Simulation summary

ordered In$_{0.5}$Ga$_{0.5}$Se (P6$_{3}$mc), two-dimensional structure, 1 layer / LDA (remark: doubtful) / electron affinity 4.62 eV
titanium dioxide-B(001), 18.8 Å film / PW91 / ionization potential 6.78 eV [experiment: TiO2 (P42/mnm): ionisation energy 7.36 eV (single crystal, (001) face, photoelectron spectroscopy)]
Hf$_{3}$NbTi$_{4}$Si$_{8}$ (Pmm2) / r²SCAN (remark: doubtful: it includes the strain energy of another functional's geometry) / formation energy -0.46 eV/atom
RhCoNi3 (Imm2) / r²SCAN+rVV10 / density of states within about 0.4 eV of the Fermi level 0.952 states/eV per atom / spin polarisation near the Fermi level -61.48 % / largest spin moment on one atom 2.010 μB
Ga4AlAs5 (Imm2) / HSE06@PBE / computed band gap 1.39 eV [experiment: Al0.2Ga0.8As (alloy, F-43m): band gap 1.76 eV (film, low temperature, -400 mV bias, photocurrent onset)]
InAs (indium arsenide) (P3m1), oxygen at the arsenic position (OAs), 1 in 18 / HSE06 / computed gap between filled and empty levels 0.000 eV / largest spin moment on one atom 0.041 μB
FePd$_{2}$Pt (Fmmm) / SevenNet-l3i5 (machine-learned potential) / shear modulus (Hill average) 49.82 GPa / Young's modulus (Hill average) 138.1 GPa / highest zone-centre vibration of the computed cell 229.8 cm⁻¹ / energy of mixing from FePd3 and FePt3 in the Pmmm structure -9.669 meV/atom
hexagonal Na2ThF6 (P-62m), (10-10) surface, film thickness 10.4 Å / HSE06 / ionization potential 9.44 eV
ScSbSe2Te (R3m) / PBE+D3(BJ) / computed smallest direct gap 1.165 eV
monoclinic barium bismuthate (C2/m) / LDA / volume 15.9 Å³/atom [experiment: volume 16.35 Å³/atom (diffraction)]
NiAl (nickel monoaluminide), (110)-oriented slab, about 8 Å thick / PBEsol / density of states within about 0.2 eV of the Fermi level 0.504 states/eV per atom
PdAu$_{4}$ (C2/m) / PET-OMat-S (machine-learned potential) / formation energy -0.08 eV/atom
AlB2N3 (Cmc21) / PBEsol / volume 7.2 Å³/atom
TaW$_{2}$MoN$_{4}$(11-20) (P3m1), 7.2 Å film / WC / work function 4.08 eV
ordered Hf$_{0.25}$Zr$_{0.75}$O$_{2}$ (I-42m), neutral zirconium interstitial (Zr$_{i}$), 24-atom cell, from the pure elements / PBE (remark: doubtful: it includes the strain energy of another functional's geometry) / formation energy 3.63 eV
tetragonal tin monophosphide(100), 5.7 Å film / PBEsol / surface energy 0.82 J/m2
ordered Sc$_{0.8}$Al$_{0.2}$N (R-3m), zirconium at the scandium position (ZrSc) (site 1 of 2), 25% Zr / PBEsol / computed gap between filled and empty levels 0.000 eV
Ge9Sn2Si (Cm) / r²SCAN / mean distance from Si to its 4 nearest neighbours 2.430 Å / mean distance from Sn to its 4 nearest neighbours 2.606 Å
CaCuO2 (P4/mmm), neutral Cu-on-Ca antisite, 32-atom cell, from the pure elements / MACE-MPA-0 (machine-learned potential) / formation energy 6.15 eV
L12 Au$_{3}$Ni(111) (Pm-3m), 4.6 Å film / PBEsol / mean distance to the nearest neighbour 2.658 Å / distance between the film's outermost nuclei 2.459 Å / shortest distance between two atoms 2.658 Å
InBP$_{2}$(11-20) (R3m), 7.4 Å film / PBEsol / ionization potential 5.03 eV
ScAlO$_{3}$ (scandium aluminate) (R3c) / r²SCAN / computed band gap 5.23 eV
CdGeI4 (Pm) / LDA / electron effective mass 0.56 m_e
Al$_{2}$NP(100) (P-4m2), 16.0 Å film / PBEsol+D3 / ionization potential 4.76 eV
ordered PbMo$_{0.5}$W$_{0.5}$O$_{4}$ (I-4) / PET-MAD-S 1.6 (machine-learned potential) / volume 14.9 Å³/atom
WC-type molybdenum mononitride(11-20) (P-6m2), 7.1 Å film / PBEsol / work function 4.39 eV [experiment: MoN (phase not stated): work function 5.33 eV (capacitor top electrode material)]
B20 manganese monosilicide(001), 4.5 Å film / PBEsol / work function 4.46 eV
ordered Sn$_{0.5}$Ge$_{0.5}$Se$_{0.5}$Te$_{0.5}$(11-20) (R3m), 19.1 Å film / r²SCAN+rVV10 / ionization potential 4.79 eV
In2GaSb3 (I-4m2), (100) surface, 4.5 Å film / PBEsol / mean distance to the nearest neighbour 2.710 Å / distance between the film's outermost nuclei 2.988 Å / shortest distance between two atoms 2.613 Å
CrFeS$_{2}$ (P-3m1) / PBE / lattice constant a 3.478 Å / lattice constant c 5.643 Å / density 4.831 g/cm³ / mean distance to the nearest neighbour 2.441 Å / mean distance from Cr to its 6 nearest neighbours 2.428 Å
MnAu2 (I4/mmm), (001) surface, 4.3 Å film / LDA / magnetic moment 1.44 μB/atom
PtGa(001) (P2$_{1}$3), 7.5 Å film / vdW-DF / computed band gap 0.00 eV [experiment: bulk PtGa (B20, P213): band gap 0 eV (a metal, no gap)]